DFT results

a (010)-oriented ordered Hf₀.₅Zr₀.₅O₂ surface in P2₁/c (7.3 Å film) was studied in GGA-PBEsol, where its E_vac − E_CBM equals 3.89 eV.
A substitutional N impurity at the O site (N_{O}) in cadmium iron oxide CdFeO₂ in R3̄m (25% N) was studied in PW91, where its D(E) averaged from about 0.4 eV below to about 0.4 eV above EF equals 0.716 states/eV per atom, its spin polarisation near the Fermi level equals -64.19 %, its total spin moment per cell equals 7.802 Bohr magnetons and its largest local spin magnetic moment μ_spin equals 3.647 Bohr magnetons.
A substitutional Mo impurity at the Ru site (Mo_{Ru}) in 6H-LiBa₃Ru₂O₉ (1 in 4) was studied in revPBE (remark: not the ground state), where its total spin moment per cell equals 5.825 Bohr magnetons and its largest local spin magnetic moment μ_spin equals 1.581 Bohr magnetons.
a (110)-oriented zinc blende silicon carbide surface (7.7 Å film, hydrogen-capped) was studied in GGA-PBE, where its IP equals 5.11 eV.
RbAuIBr₂ in P1̄ was studied in GGA-PBEsol, where its S-wave velocity of the polycrystalline material equals 0.962 km s⁻¹ and its Debye characteristic temperature from elastic data equals 98.51 K.
A neutral As-on-Hg antisite defect (As_{Hg}) in mercury zinc arsenide HgZn₄As₃ in P4/mmm (32-atom cell) was studied in r²SCAN+rVV10, where its D(E) averaged from about 0.4 eV below to about 0.4 eV above EF equals 0.199 states/eV per atom.
Within PET-MAD-S 1.6+D3(BJ) (machine-learned potential), a nanosheet of MoSSe in Pm (2 layers) is found to have a cleavage energy Ecl of 0.44 J/m2.
Within LDA, Cd2Mg7ZnTe10 in Pm (remark: doubtful: it includes the strain energy of another functional's geometry) is found to have a ΔE_mix vs. R3m CdZn₄Te₅ and R3m CdMg₄Te₅ of 5.981 meV per atom.
Within PW91, a (001)-oriented B1 indium(III) nitride surface (9.3 Å film) is found to have a vacuum work function of 4.23 eV.
the titanium nickel germanide TiNiGe₂ in Pmn2₁ was studied in GGA-PBEsol, where its D(E) averaged from about 0.2 eV below to about 0.2 eV above EF equals 0.487 states/eV per atom.
Within PBEsol+D3(BJ), β-MgCl2 in P-3m1 is found to have an average volume per atom of 20.9 Å³/atom. Experimentally, MgCl2 (P-3m1) has a volume of 22.68 Å³/atom (diffraction).
A nanosheet of HfSTe in P3m1 (2 layers) was studied in PBE+D3(BJ) (remark: doubtful), where its vacuum work function equals 4.64 eV.
Within LDA, a sheet of Sc2Ge2Se5 in P-3m1 (1 layer) is found to have a calculated Eg of 1.05 eV.
Within SevenNet-0 (machine-learned potential), the (001) surface of monoclinic HfO2 in P21/c (7.8 Å film) is found to have a specific surface energy of 1.29 J/m2.
Within MACE-MPA-0 (machine-learned potential), platinum(IV) sulfide (PtS₂) in Pa3̄ is found to have a heat of formation of -0.10 eV per atom. In the lab, PtS2 (P-3m1) shows a formation enthalpy of -110 kJ/mol (at 298 K).
Within GGA-PBE, the (100) surface plane of strontium titanium tin oxide Sr₂TiSnO₆ in I4/m (11.2 Å film) is found to have an IP of 6.20 eV.
Within PET-OMAD-S (machine-learned potential), the lithium silver phosphide Li₂AgP in P6₃/mmc is found to have a heat of formation of -0.51 eV per atom.
The (110) surface plane of silicon (Si) (5.8 Å film, hydrogen-capped) was studied in GGA-PBE, where its IP equals 4.89 eV.
Within GGA-PBE, Al₆SbP₂As₃ in Cm (remark: doubtful) is found to have a hole effective mass (harmonic mean over directions) of 0.273 m_e.
Within r²SCAN+rVV10, δ′-niobium mononitride in P6₃/mmc (remark: doubtful: it includes the strain energy of another functional's geometry) is found to have a heat of formation of -1.25 eV per atom. In experiments on NbN (phase not stated), the formation enthalpy is -59 kcal/mol (298 K).
Within PET-OMat-S (machine-learned potential), ordered Si₁.₅Sn₀.₅C in Cm is found to have a heat of formation of 0.55 eV per atom.
Within LDA, intermetallic TiNbMn₂Fe₂ in Cmc2₁ is found to have an average volume per atom of 11.9 Å³/atom.
intermetallic Co₄Ni₂PtCu₅ in Pmm2 was studied in GGA-PBE, where its avg. distance from Pt to its 12 NNs equals 2.615 Å.
Within LDA, the (11-20) surface of ZrSiC2 in R3m (6.6 Å film) (remark: doubtful: it includes the strain energy of another functional's geometry) is found to have a specific surface energy of 1.65 J/m2.